First-principles data

Within HSE06, Al2BaSe4 (Cccm, #66) is found to have an electronic permittivity of 4.74, a refractive index of 2.18, a birefringence of 0.123, a reflectance below the gap of 0.137 and an electronic polarisability of 26.5 Å³ per formula unit. strontianite (strontium carbonate) was studied in HSE06, where its electronic permittivity equals 2.58, its refractive index equals 1.61, its birefringence equals 0.143, its reflectance below the gap equals 0.054 and its electronic polarisability equals 5.32 Å³ per formula unit. As measured, it has a refractive index of 1.61 (at 589 nm) and a size of the birefringence of 0.148 (strontianite, at 589 nm, gamma minus alpha). NH4CdCl3 (Pnma, #62) was studied in r2SCAN and r2SCAN+rVV10 (remark: has imaginary modes), where its electronic permittivity equals 3.04, its refractive index equals 1.74, its birefringence equals 0.037, its reflectance below the gap equals 0.073, its electronic polarisability equals 12.6 Å³ per formula unit and its highest polar longitudinal frequency equals 3429 cm-1. As measured, it has a refractive index of 1.748 (powder, at 589 nm, greatest principal value, grain immersion in white light). GaInZn2O5 (P63/mmc, #194) was studied in HSE06, where its electronic permittivity equals 3.74, its refractive index equals 1.93, its birefringence equals 0.010, its reflectance below the gap equals 0.101 and its electronic polarisability equals 12.0 Å³ per formula unit. Within r2SCAN+U and HSE06, MoPO4F (C2/m, #12) is found to have an electronic permittivity of 3.35, an ionic permittivity of 4.88, a refractive index of 1.83, a birefringence of 0.223, a reflectance below the gap of 0.086 and an electronic polarisability of 9.62 Å³ per formula unit. Bi2Sr2Ba (P-3m1, #164) was studied in r2SCAN and r2SCAN+rVV10, where its electronic permittivity equals 7.89, its ionic permittivity equals 6.03, its refractive index equals 2.81, its birefringence equals 0.108, its reflectance below the gap equals 0.226 and its electronic polarisability equals 36.4 Å³ per formula unit. Within r2SCAN, Al2MgSiN4 (I-42m, #121) is found to have an electronic permittivity of 4.22, an ionic permittivity of 3.86, a refractive index of 2.05, a birefringence of 0.036, a reflectance below the gap of 0.119 and an electronic polarisability of 10.4 Å³ per formula unit. MoNaK2F6 (Fm-3m, #225) was studied in r2SCAN+U and HSE06 (remark: has imaginary modes), where its electronic permittivity equals 2.06, its refractive index equals 1.44, its birefringence equals 0.000, its reflectance below the gap equals 0.032, its electronic polarisability equals 9.57 Å³ per formula unit and its highest polar longitudinal frequency equals 566 cm-1. Within HSE06, MgBa2As2 (Cmc21, #36) is found to have an electronic permittivity of 7.85, a refractive index of 2.80, a birefringence of 0.083, a reflectance below the gap of 0.225 and an electronic polarisability of 26.8 Å³ per formula unit. sulvanite-type copper tantalum selenide was studied in r2SCAN, where its electronic permittivity equals 6.56, its ionic permittivity equals 0.26, its refractive index equals 2.56, its birefringence equals 0.000, its reflectance below the gap equals 0.192 and its electronic polarisability equals 28.3 Å³ per formula unit. Within HSE06, BaCoSe2O8 (R-3, #148) is found to have an electronic permittivity of 3.09, a refractive index of 1.76, a birefringence of 0.050, a reflectance below the gap of 0.076 and an electronic polarisability of 16.2 Å³ per formula unit. Within HSE06, Ga2CuAgSe4 (I-4, #82) is found to have an electronic permittivity of 7.42, a refractive index of 2.72, a birefringence of 0.002, a reflectance below the gap of 0.214 and an electronic polarisability of 30.3 Å³ per formula unit. CrCo2S4 (Imma, #74) was studied in HSE06, where its electronic permittivity equals 9.65, its refractive index equals 3.11, its birefringence equals 0.145, its reflectance below the gap equals 0.263 and its electronic polarisability equals 20.2 Å³ per formula unit. Within HSE06, V2PtBaO8 (C2/m, #12) is found to have an electronic permittivity of 4.16, a refractive index of 2.04, a birefringence of 0.184, a reflectance below the gap of 0.117 and an electronic polarisability of 22.3 Å³ per formula unit. LiBa4Sb3O12 (Im-3m) was studied in HSE06, where its electronic permittivity equals 3.89, its refractive index equals 1.97, its birefringence equals 0.000, its reflectance below the gap equals 0.107 and its electronic polarisability equals 32.7 Å³ per formula unit. Within HSE06, Ti2O2F3 (Cc, #9) is found to have an electronic permittivity of 3.92, a refractive index of 1.98, a birefringence of 0.144, a reflectance below the gap of 0.108 and an electronic polarisability of 9.49 Å³ per formula unit. Within HSE06, MoMnSr2O6 (I4/m, #87) is found to have an electronic permittivity of 5.54, a refractive index of 2.35, a birefringence of 0.288, a reflectance below the gap of 0.163 and an electronic polarisability of 17.8 Å³ per formula unit. CrON (C2/m, #12) was studied in r2SCAN and PBEsol+U, where its electronic permittivity equals 18.0, its ionic permittivity equals 5.15, its refractive index equals 4.24, its birefringence equals 0.981, its reflectance below the gap equals 0.382 and its electronic polarisability equals 5.11 Å³ per formula unit. Within r2SCAN, In3CsF10 (Pmma, #51) is found to have an electronic permittivity of 2.33, a refractive index of 1.52, a birefringence of 0.020, a reflectance below the gap of 0.043, an electronic polarisability of 15.8 Å³ per formula unit and a highest polar longitudinal frequency of 591 cm-1. Sn2SeS (Pmn21, #31) was studied in HSE06, where its electronic permittivity equals 13.2, its refractive index equals 3.64, its birefringence equals 0.253, its reflectance below the gap equals 0.323 and its electronic polarisability equals 19.9 Å³ per formula unit. Within r2SCAN and HSE06, RuAlSr2O6 (Fm-3m, #225) is found to have an electronic permittivity of 5.17, an ionic permittivity of 17.6, a refractive index of 2.27, a birefringence of 0.000, a reflectance below the gap of 0.151 and an electronic polarisability of 15.8 Å³ per formula unit. TlCuSO5H (P21/m, #11) was studied in r2SCAN+rVV10 and HSE06, where its electronic permittivity equals 3.30, its ionic permittivity equals 12.2, its refractive index equals 1.82, its birefringence equals 0.089, its reflectance below the gap equals 0.084 and its electronic polarisability equals 11.7 Å³ per formula unit. Within HSE06, Al2TeSe4 (I4/m, #87) is found to have an electronic permittivity of 7.91, a refractive index of 2.81, a birefringence of 0.631, a reflectance below the gap of 0.226 and an electronic polarisability of 30.1 Å³ per formula unit. SrP (P-62m) was studied in HSE06, where its electronic permittivity equals 6.40, its refractive index equals 2.53, its birefringence equals 0.447, its reflectance below the gap equals 0.188 and its electronic polarisability equals 8.63 Å³ per formula unit. Within r2SCAN+U+rVV10 and HSE06, α-CrF4 (P42/mnm) is found to have an electronic permittivity of 2.58, an ionic permittivity of 2.19, a refractive index of 1.61, a birefringence of 0.008, a reflectance below the gap of 0.054 and an electronic polarisability of 4.90 Å³ per formula unit. Within r2SCAN and HSE06, TaMgF6 (C2/m, #12) (remark: has imaginary modes) is found to have an electronic permittivity of 2.03, an ionic permittivity of 3.37, a refractive index of 1.43, a birefringence of 0.003, a reflectance below the gap of 0.031 and an electronic polarisability of 7.09 Å³ per formula unit. Within r2SCAN and r2SCAN+rVV10, Ba2Ag2AsP (P-6m2) is found to have an electronic permittivity of 11.6, an ionic permittivity of 10.1, a refractive index of 3.40, a birefringence of 0.816, a reflectance below the gap of 0.298 and an electronic polarisability of 29.6 Å³ per formula unit. SnPbTe2 (R-3m, #166) was studied in HSE06, where its electronic permittivity equals 30.0, its refractive index equals 5.48, its birefringence equals 0.012, its reflectance below the gap equals 0.478 and its electronic polarisability equals 28.5 Å³ per formula unit. When Pb0.50Sn0.50Te (alloy, NaCl type, Fm-3m) is measured, the electronic permittivity is 39.3 (4.5e+20 carriers per cm³, 300 K, p-type, Drude fit, infrared reflectivity). Within r2SCAN, CaB3O6H (Pna21, #33) is found to have an electronic permittivity of 2.68, an ionic permittivity of 4.20, a refractive index of 1.64, a birefringence of 0.037, a reflectance below the gap of 0.058 and an electronic polarisability of 8.81 Å³ per formula unit. In the lab, CaB3O6H (phase not stated) shows a refractive index of 1.637 (at 589 nm, middle principal value). Within HSE06, ZrAuIn (F-43m) is found to have an electronic permittivity of 19.7, a refractive index of 4.44, a birefringence of 0.000, a reflectance below the gap of 0.400 and an electronic polarisability of 13.9 Å³ per formula unit. Within HSE06, monoclinic promethia is found to have an electronic permittivity of 4.03, a refractive index of 2.01, a birefringence of 0.039, a reflectance below the gap of 0.112 and an electronic polarisability of 9.21 Å³ per formula unit. Within HSE06, AuAg3F12 (P-1, #2) is found to have an electronic permittivity of 4.35, a refractive index of 2.09, a birefringence of 0.447, a reflectance below the gap of 0.124 and an electronic polarisability of 29.0 Å³ per formula unit.